Computed values

C8H5FN2O6 (P-1) / rVV10 / formation energy -0.4 eV per atom
C26H16O2 (P21/c), +3% biaxial strain in the (010) plane, other dimensions held / HSE06+D3(BJ) (remark: doubtful: the cell isn't fully relaxed) / calculated smallest direct gap 2.676 eV / hole mass (harmonic mean over directions) 2.329 m_e / energy relative to the unstrained cell 0.951 meV/atom / mean in-plane stress, positive in tension 0.447 GPa
Sc2Ni2O7 (Fd-3m) / PET-OMAD-S (machine-learned potential) (remark: without LO-TO splitting) / highest zone-center phonon frequency 696 cm⁻¹
Ge3S2Te4 (P3m1), +1% biaxial strain in the (0001) plane, other dimensions held / MVS / density of states within about 0.2 eV of the Fermi level 0.454 states/eV per atom
In2Al2NAs3 (P3m1) / SevenNet-l3i5 (machine-learned potential) / formation energy -0.1 eV per atom
La4NiO8 (Cmmm), -0.5% uniaxial strain along [001] / DFT-r2SCAN / energy relative to the unstrained cell 0.187 meV/atom / uniaxial stress, positive in tension -0.714 GPa
MnS2 (R-3m) / r²SCAN+rVV10+SOC / calculated band gap 0.4 eV [measured: MnS2 (Pa-3): band gap 2.0 eV (approximate value quoted from Zhou et al.)]
ScTe (P63/mmc) / GAM / density of states within about 0.2 eV of the Fermi level 0.638 states/eV per atom